Computed values

hexagonal Au-Zn compound AuZn₃ (P6̄m2, no. 187), on the lattice of AuCu3 by GGA-PBEsol => mean nearest-neighbour distance 2.589 angstrom, mean distance d_avg of the 12 nearest atoms from the Zn site 2.652 angstrom
orthorhombic W-Co-Cu-Al compound W₂Co₂CuAl₃ (Pmmm, no. 47), at 4 GPa by PET-MAD-S 1.6 (machine-learned potential) => volume 12.9 Å³/atom
HfN (F-43m) by GGA-PBEsol (remark: doubtful: it includes the strain energy of another functional's geometry) => energy difference ΔE vs. the rock salt (B1) structure 347.8 meV/atom
monoclinic magnesium cadmium zinc oxide Mg₄CdZnO₆ (P2/m, no. 10) by GGA-PBEsol => transverse wave speed c_T in a polycrystalline solid 4.109 km/s, θ_D from the mean sound velocity 630.6 K
CaGe2 (I4/mmm) by PET-OMat-S (machine-learned potential) => G_Hill 11.10 GPa, Hill-averaged Young's modulus 31.04 GPa, E − E(R3̄m) 186.5 meV/atom, isotropic Poisson ratio (VRH) 0.398, longitudinal sound speed in the polycrystalline material 3.801 km/s, transverse wave speed c_T in a polycrystalline solid 1.563 km/s
rhombohedral ordered Cd₀.₅Zn₀.₅Te (R3m, no. 160) by BLYP => theoretical band gap E_g 0.72 eV
tetragonal gold thallium telluride AuTlTe₂ (I4̄m2, no. 119) by r²SCAN => density 8.902 g/cm^3, mean nearest-neighbour distance 2.895 angstrom, unit-cell edge length a 3.889 angstrom, lattice parameter c 16.20 angstrom, mean distance d_avg of the 4 nearest atoms from the Au site 2.687 angstrom
orthorhombic niobium oxide Nb₂O₅ (Pbam, no. 55), -0.75% biaxial strain in the (010) plane by GGA-PBE (remark: doubtful) => directionally averaged hole effective mass (harmonic mean) 4.707 m₀
In3GaTeSe3 (Cm), +1% uniaxial strain along [001] by DFT-LDA => volume 28.8 Å³/atom
monoclinic yttrium cadmium zirconium oxide Y₂CdZrO₆ (P2₁/c, no. 14) by GGA-PBE => volume 14.1 Å³/atom
monoclinic hafnium tin oxide HfSn₃O₈ (C2/m, no. 12) by GGA-PBE => volume 12.7 Å³/atom
trigonal Pd-In-Sn compound Pd₉In₂Sn (P3̄m1, no. 164) by WC => ΔE_f -0.47 eV per atom
CdZnSn2O6 (R3), +2.25% shear strain between [1-100] and [0001] by GGA-PBEsol => energy relative to the unstrained structure 0.527 meV/atom, shear component of the stress tensor 0.619 GPa
rhombohedral gallium oxide Ga₂O₃ (R3m, no. 160) by optB88-vdW => volume 10.7 Å³/atom; vs experimental value: Ga2O3 (C2/m): volume 10.44 Å³/atom (273 K, diffraction)
hexagonal Fe₂OS (P6̄m2, no. 187), at 10 GPa by AM05 => volume 9.6 Å³/atom
orthorhombic thorium iron nitride Th₂FeN₃ (Immm, no. 71) by GGA-PBEsol => density of electronic states g(E) within roughly 0.4 eV on either side of the Fermi level 0.426 states/eV per atom
Cs2AuBr4 (I4/mmm) by GGA-PBEsol => density of electronic states g(E) within roughly 0.2 eV on either side of the Fermi level 0.344 states/eV per atom
beta-Si3N4 (P63/m), -1% biaxial strain in the (10-10) plane by HSE06@PBE => theoretical band gap E_g 5.92 eV; vs experimental value: unstrained Si3N4 (amorphous): band gap 5.0 eV (approximate value)
titanium sulfide TiS₂, two-dimensional structure by GGA-PBE => electron affinity (EA) 5.72 eV
rhombohedral tin phosphide SnP₃ (R3̄m, no. 166), +4.5% uniaxial strain along [0001] by GGA-PBEsol (remark: without LO-TO splitting) => highest-frequency Γ mode without LO–TO splitting 392 1/cm
LiFePO4 (I-4), spins alternating (001) planes by GGA-PBEsol => volume 11.9 Å³/atom; vs experimental value: LiFePO4 (Pnma): volume 10.41 Å³/atom (diffraction)
triclinic lithium vanadium iron oxide Li₃V₂FeO₆ (P1̄, no. 2) by PBE+U => ΔE_f -2.32 eV per atom
tetragonal barium aluminum hafnium oxide BaAl₂HfO₆ (P4/mmm, no. 123) by DFT-LDA => theoretical band gap E_g 1.97 eV
monoclinic titanium oxide TiO₂ (C2/m, no. 12), on the lattice of ZrO2 by GGA-PBE (remark: doubtful: a control may not isolate what it is meant to, or may not be quite as described) => directionally averaged hole effective mass (harmonic mean) 2.638 m₀; vs experimental value: unstrained TiO2 (anatase, I41/amd): hole mass 0.8 m_e (298 K)
tetragonal Al₂NP (P4̄m2, no. 115), on the lattice of Ga2NP by DFT-LDA => C33 139.9 GPa, C44 80.87 GPa, isotropic Poisson ratio (VRH) 0.240, longitudinal sound speed in the polycrystalline material 8.500 km/s, transverse wave speed c_T in a polycrystalline solid 4.969 km/s, θ_D from the mean sound velocity 664.7 K
trigonal ordered In₀.₅Ga₀.₂₅Al₀.₂₅N (P3m1, no. 156) by GGA-PBE => theoretical band gap E_g 0.55 eV
CaHgOS (P63mc) by GGA-PBEsol => directionally averaged hole effective mass (harmonic mean) 0.376 m₀, G_Hill 20.35 GPa, Hill-averaged Young's modulus 55.61 GPa, C11 104.0 GPa, C12 55.81 GPa
InOCl, two-dimensional structure, +1.2% biaxial strain in its plane by SevenNet-l3i5 (machine-learned potential) => energy relative to the unstrained structure 2.460 meV/atom, mean in-plane stress (σ_xx + σ_yy)/2 (negative in compression) 1.296 N/m
marcasite-type RuSb₂, +1.2% biaxial strain in the (001) plane by DFT-LDA (remark: doubtful: the gap is so narrow that the bands may be crossed or inverted) => theoretical minimum direct energy gap 0.479 eV; vs experimental value: unstrained RuSb2 (orthorhombic marcasite-type, Pnnm): smallest direct gap 0.79 eV (single crystal, along c, infrared reflectivity)
tetragonal magnesium copper oxide MgCuO₂ (P4mm, no. 99), on the lattice of MgSnO2 by rev-vdW-DF2 (remark: doubtful) => density of electronic states g(E) within roughly 0.4 eV on either side of the Fermi level 0.321 states/eV per atom
CoMnFeO4 (C2/c) by PBE+U => ΔE_f -1.73 eV per atom
monoclinic tantalum hydride Ta₂H (C2/m, no. 12) by optB88-vdW => theoretical band gap E_g 0.00 eV